| formula | symmetry | functional | bandgap pressure coefficient αP [meV/GPa] | calculated change in band gap per unit volumetric strain [eV] | calculated logarithmic volume derivative of the minimum direct bandgap [eV] | K [GPa] | lab value |
|---|---|---|---|---|---|---|---|
| mullite-type Bi2Ga4O9 | - | r2SCAN | -16.6 | 1.70 | 2.41 | 103 | bulk modulus = 102 GPa (synchrotron powder XRD in diamond anvil cell) |
| Sr4RhTaO8 | Cmmm | r2SCAN | 27.4 | -3.89 | -5.31 | 142 | - |